DFT results

## Al$_{2}$Ga$_{3}$AsSb$_{4}$ in Imm2, No. 44, ε_[010] = +0.75%, uniaxial
r²SCAN-L results
cell volume per atom: 28.0 A^3/atom

## Ni2C in I4/mcm
DFT (r2SCAN) results
cell volume per atom: 8.7 A^3/atom

## TiHf$_{3}$C$_{2}$Ge$_{2}$ in P3m1, No. 156
hybrid DFT (HSE06) results
cell volume per atom: 15.2 A^3/atom

## PdLaSi in P-6m2, No. 187, ε_[1-100] = -2.4%, uniaxial
hybrid DFT (HSE06) results
cell volume per atom: 22.3 A^3/atom

## CdHg$_{4}$Se$_{2}$Te$_{3}$ in Imm2, No. 44, (010) biaxial strain, ε = -1%
DFT (r2SCAN) results
cell volume per atom: 32.6 A^3/atom

## anti-ThCr2Si2-type BiGd$_{2}$O$_{2}$, ε_[001] = -0.5%, uniaxial
BEEF-vdW results
cell volume per atom: 21.6 A^3/atom

## SmAs2O4Br in P4/mmm
DFT (PBEsol) results
cell volume per atom: 14.5 A^3/atom

## Zn$_{2}$Cd$_{2}$Mg$_{2}$Se$_{3}$S$_{3}$ in P1, No. 1
DFT (PBEsol) results
cell volume per atom: 23.7 A^3/atom

## H$_{5}$NF$_{2}$ in Imm2, No. 44
r²SCAN+D3(BJ) results
cell volume per atom: 8.4 A^3/atom
experiment: H5NF2 (Pmna): volume 7.87 Å³/atom (diffraction)

## hcp Pd in P63/mmc
DFT (LDA) results
cell volume per atom: 14.3 A^3/atom
experiment: Pd (Fm-3m): volume 14.75 Å³/atom (diffraction)

## Al$_{4}$P$_{2}$AsSb in Pmm2, No. 25, at 0.5 gigapascals
GFN1-xTB (tight binding) results
cell volume per atom: 22.0 A^3/atom

## scheelite scandium vanadate, (110) biaxial strain, ε = +1%
DFT (PBEsol) results
cell volume per atom: 10.3 A^3/atom
experiment: unstrained ScVO4 (I41/amd): volume 11.79 Å³/atom (296 K, diffraction)

## Cd$_{2}$MgS$_{3}$ in Immm, No. 71
hybrid DFT (HSE06) results
cell volume per atom: 19.4 A^3/atom

## Ca4Au2BiP in P2/m
r²SCAN+D3(BJ)-ATM results
cell volume per atom: 24.4 A^3/atom

## PbBeS$_{2}$ in C2/m, No. 12
DFT (r2SCAN) results
remark: doubtful: it relaxed to a cell whose proportions differ from the given one's by over 8%
cell volume per atom: 22.9 A^3/atom

## Mo$_{6}$Ta$_{2}$Ti in P-31m, No. 162
PET-OMat-S (machine-learned potential) results
cell volume per atom: 16.3 A^3/atom

## antiperovskite SnSr$_{3}$O in Pm-3m, No. 221
vdW-DF2 results
cell volume per atom: 29.0 A^3/atom

## BaLaNi2As2 in P-3m1
DFT (r2SCAN) results
cell volume per atom: 22.2 A^3/atom

## PbNiO$_{3}$ in R-3, No. 148
r²SCAN+rVV10 results
cell volume per atom: 14.2 A^3/atom

## Rb$_{2}$SeCl$_{4}$IBr in I4mm, No. 107
BLYP results
cell volume per atom: 37.6 A^3/atom

## ruthenium monoboride in Immm, No. 71
DFT (PBEsol) results
cell volume per atom: 10.1 A^3/atom

## Al$_{3}$InP$_{2}$As$_{2}$ in R3m, No. 160, at 4 gigapascals
GFN1-xTB (tight binding) results
cell volume per atom: 21.5 A^3/atom

## Ba4ZnAu in P4/mmm
HISS results
cell volume per atom: 45.4 A^3/atom

## SnInF$_{5}$ in Immm, No. 71, (001) biaxial strain, ε = -0.75%
DFT (PBEsol) results
cell volume per atom: 20.1 A^3/atom

## BaCaSe6 in Amm2
r²SCAN+rVV10 results
cell volume per atom: 30.2 A^3/atom

## InBr$_{2}$Cl in C2, No. 5
rVV10 results
cell volume per atom: 30.1 A^3/atom

## Li$_{5}$H$_{4}$F in C2/m, No. 12
HISS results
cell volume per atom: 8.0 A^3/atom

## In$_{2}$Te in Cmcm, No. 63, (100) biaxial strain, ε = +2%
PET-OMAD-S (machine-learned potential) results
cell volume per atom: 29.7 A^3/atom

## Mo$_{2}$NbZrGe$_{2}$ in P4mm, No. 99
hybrid DFT (HSE06) results
cell volume per atom: 16.7 A^3/atom

## TiAuAl2 in P4/mmm
DFT (PBEsol) results
cell volume per atom: 15.5 A^3/atom

## NiWTi$_{2}$ in Fm-3m, No. 225, ε_[001] = +0.5%, uniaxial
DFT (LDA) results
cell volume per atom: 13.9 A^3/atom

## CuAuCa$_{4}$ in I422, No. 97, (001) biaxial strain, ε = -2%
SevenNet-0 (machine-learned potential) results
cell volume per atom: 28.8 A^3/atom